Simulation summary

## monoclinic C₂₀H₁₄S₂ [No. 14], P = 1 GPa
DD-RSH-CAM results
calculated smallest direct gap: 2.501 eV

## hexagonal GaAlSe₂ [No. 187], (0001) biaxial strain, ε = -2%
PBEsol+D3(BJ) results
calculated smallest direct gap: 1.860 eV

## monoclinic CsRb₃Mg₂Sn₂ [No. 6]
DFT (PBEsol) results
calculated smallest direct gap: 0.334 eV

## CaPdO3 [P63/mmc], at 12 GPa
DD-r2SCANH results
calculated smallest direct gap: 3.512 eV

## tetragonal La₂OS₂ [No. 129]
r2SCAN meta-GGA results
calculated smallest direct gap: 0.334 eV

## triclinic Cd₄As₃P₅ [No. 1]
DFT-LDA results
calculated smallest direct gap: 1.499 eV

## monoclinic Bi₃SbSe₂Te₄ [No. 6], (010) biaxial strain, ε = -2%
HSE06+D3 results
calculated smallest direct gap: 0.396 eV

## orthorhombic AuSbS₂ [No. 62]
HSE06+D3 results
calculated smallest direct gap: 1.418 eV
median energy of the optical transitions: 4.295 eV

## In3AlP2Sb2 [Amm2], +1% uniaxial strain along [100]
SCAN results
calculated smallest direct gap: 0.177 eV

## rhombohedral Mg₅SSeTe₃ [No. 160], uniaxial strain ∥ [11̄00]: +2.4%
r2SCANh results
calculated smallest direct gap: 2.693 eV

## zinc-blende GaN [F-43m]
vdW-DF3-opt2 results
calculated smallest direct gap: 1.558 eV
experimental value: band gap 3.3 eV (cubic)

## triclinic C₄H₆Cl₁₀Ge₄ [No. 2], uniaxial strain ∥ [010]: +0.5%
MS0 results
calculated smallest direct gap: 4.668 eV

## Ge6SSe3Te2 [P3m1], +3% biaxial strain in the (0001) plane
Hartree-Fock results
calculated smallest direct gap: 4.681 eV

## monoclinic CHN₅O₃ [No. 9]
HSE06+D3(BJ) results
calculated smallest direct gap: 4.583 eV

## hexagonal boron nitride, uniaxial strain ∥ [11̄00]: -3.6%
rev-vdW-DF2 results
calculated smallest direct gap: 3.580 eV
experimental value: BN (hexagonal (h-BN), P63/mmc): smallest direct gap 6.45 eV (film, doped, 300 K, photocurrent excitation spectroscopy)

## monoclinic Rb₂Na₂Au₂SbP [No. 6]
MVS results
calculated smallest direct gap: 1.272 eV